Simulation summary

- Pt2MnSi (Pnma): DFT-r2SCAN mean atomic volume 15.2 Å3/atom
- SrCaCu intermetallic (Cmcm, #63): r2SCAN+rVV10 mean atomic volume 33.2 Å3/atom
- Zr₂FeGa₈ intermetallic (P4/mmm, #123): DFT-r2SCAN mean atomic volume 16.5 Å3/atom
- ordered Ga₀.₀₆₂₅Al₀.₉₃₇₅SbO₃ (R3, #146): optB86b-vdW mean atomic volume 14.2 Å3/atom
- strontium subnitride (Sr₂N) (R3̄m, #166): rev-vdW-DF2 mean atomic volume 28.9 Å3/atom
- olivine-type beryllium aluminate: DFT-r2SCAN mean atomic volume 8.1 Å3/atom; vs expt.: volume 8.12 Å³/atom (298 K, diffraction)
- As₃S₆Tb (P2₁/m, #11): r2SCAN+rVV10 mean atomic volume 22.4 Å3/atom
- tantalum vanadium silicide (Ta₃V₇Si₆) (Cm, #8): DFT-PBEsol mean atomic volume 13.6 Å3/atom
- B₄Ba₄CaCrO₂₈Si₈ (Fmm2, #42): PBE0 mean atomic volume 13.3 Å3/atom
- Y15ZrSi16 (Cmm2): DFT-r2SCAN mean atomic volume 21.4 Å3/atom
- SrPbGeO4 (P212121): DFT-HSE06 mean atomic volume 15.8 Å3/atom
- yttrium platinum gold phosphide (Y₁₅Pt₁₆AuP₁₆) (Fmm2, #42), no spin: DFT-r2SCAN mean atomic volume 18.9 Å3/atom
- half-Heusler MgCuBi (F-43m): DFT-r2SCAN mean atomic volume 21.4 Å3/atom
- CdAlSbSe (R3m): DFT-r2SCAN mean atomic volume 29.0 Å3/atom
- CuIn₃Sb₂Te₂ (P4̄m2, #115): r2SCAN+rVV10 mean atomic volume 32.2 Å3/atom
- Nb₅Re intermetallic (Cmmm, #65): DFT-r2SCAN mean atomic volume 17.3 Å3/atom
- pyrochlore scandium disilicate: DFT-r2SCAN mean atomic volume 9.1 Å3/atom; vs expt.: Sc2Si2O7 (C2/m): volume 11.47 Å³/atom (diffraction)
- Mg4HfN4 (P-1): DFT-r2SCAN mean atomic volume 12.7 Å3/atom
- CaTi₂Rh₃ intermetallic (P4/mmm, #123): DFT-r2SCAN mean atomic volume 16.6 Å3/atom
- ScTiN2 (I41/amd): DFT-r2SCAN mean atomic volume 10.3 Å3/atom
- ordered ScW₀.₉₃₇₅Mo₀.₀₆₂₅N₃ (R3, #146): r2SCANh mean atomic volume 11.5 Å3/atom
- rock-salt strontium polonide: DFT-r2SCAN mean atomic volume 40.3 Å3/atom; vs expt.: volume 39.23 Å³/atom (diffraction)
- Sb4Te3Se3 (Cm): optB86b-vdW mean atomic volume 29.9 Å3/atom
- europium germanide (Eu₃Ge₅) (P6̄2m, #189): DFT-r2SCAN mean atomic volume 24.4 Å3/atom